Computed values

trigonal CuNiIr (space group P3m1, trigonal)
functional: PET-OMat-S (machine-learned potential)
GH: 95.87 GPa
aggregate Young's modulus Y (VRH): 249.9 GPa
C11: 392.8 GPa
C12: 156.0 GPa
C13: 122.9 GPa
C33: 331.4 GPa

orthorhombic MnLiO2 (space group Fddd, orthorhombic), -2.25% biaxial strain parallel to (001)
functional: SevenNet-0 (machine-learned potential)
volume: 9.6 Å³/atom
experimental value: unstrained MnLiO2 (Pmmn): volume = 9.23 Å³/atom (diffraction)

hexagonal Pt5La (space group P6/mmm, hexagonal), uniaxial strain ∥ [1-100]: -0.8%
functional: DFT (r2SCAN)
remark: doubtful
D(E) averaged from about 0.2 eV below to about 0.2 eV above EF: 0.686 states/eV per atom

hexagonal NbWS2Se2 (space group P-6m2, hexagonal)
functional: MACE-MPA-0 (machine-learned potential)
remark: doubtful: it includes the strain energy of another functional's geometry
heat of formation: -0.76 eV per atom

BiI3, sheet
functional: HSE06+D3(BJ)
theoretical lowest direct bandgap: 3.442 eV

orthorhombic TaNbTi2Si4 (space group Pmmm, orthorhombic)
functional: WC
D(E) averaged from about 0.2 eV below to about 0.2 eV above EF: 0.536 states/eV per atom

Mg3CdZn4S8 (space group Pm)
functional: MACE-MPA-0 (machine-learned potential)
heat of formation: -1.01 eV per atom

tetragonal InTe (space group I4/mcm)
functional: PET-OMAD-S (machine-learned potential)
volume: 30.6 Å³/atom
experimental value: InTe (Fm-3m): volume = 29.22 Å³/atom (diffraction)

Mg3PAs (space group Pmm2)
functional: HSE06@PBE
theoretical VBM–CBM gap: 1.92 eV

trigonal ZnBeSe2 (space group P3m1, trigonal), applied [1-100]–[0001] shear of +1.5%
functional: DFT (PBEsol)
energy relative to the unstrained structure: 0.433 meV per atom
shearing stress: 0.466 GPa

monoclinic RuCr3As4 (space group P2/m, monoclinic)
functional: rev-vdW-DF2
D(E) averaged from about 0.2 eV below to about 0.2 eV above EF: 0.643 states/eV per atom
spin polarization around the Fermi energy: 7.28 %
largest local spin magnetic moment μ_spin: 2.602 μ_B

rhombohedral GaIn4N2As3 (space group R3m, rhombohedral)
functional: DFT (PBEsol)
D(E) averaged from about 0.2 eV below to about 0.2 eV above EF: 0.123 states/eV per atom